formula & symmetry & functional & atomic volume [Å³ per atom] & measured \\
\hline
B6 Fe5 & #65 & r2SCAN meta-GGA & 7.9 & - \\
Zn2SnSiAs4 & I-4 & r²SCAN+rVV10 & 23.1 & - \\
Ni2 P1 Rh1 & #63 & r2SCAN meta-GGA & 11.5 & - \\
AuCu3-type ScIn3 & Pm-3m & r2SCAN meta-GGA & 22.6 & volume = 22.18 Å³/atom (diffraction) \\